crystal & space group & case & method & mean atomic volume [A^3/atom] & measured \\
\hline
Al$_{2}$TaNbO$_{8}$ & Cm & +2% equibiaxial strain in (010) & GGA-PBE & 12.4 & - \\
Ti$_{3}$Ag & Pm$\bar{3}$m & -1% equibiaxial strain in (001) & PET-OMat-S (machine-learned potential) & 17.0 & unstrained Ti3Ag (P4/mmm): volume 17.31 Å³/atom (diffraction) \\
B20 cobalt monosilicide & - & - & SevenNet-l3i5 (machine-learned potential) & 10.9 & - \\
ordered GaSe$_{0.875}$S$_{0.125}$ & P3m1 & P = 0.5 GPa & PBE+D3(BJ) & 23.8 & - \\